Computed values

At the DFT-HSE06 level, ZnCo₂O₄ in Fd-3m, #227 shows a calculated min. direct gap of 4.04 eV. In experiments on ZnCo2O4 (Fd-3m), the optical gap is 2.26 eV (film, optical transmission).

At the r2SCAN+U level, Ca₄MgO₅ in C2/m, #12 (treated as non-magnetic) shows a calculated min. direct gap of 4.90 eV.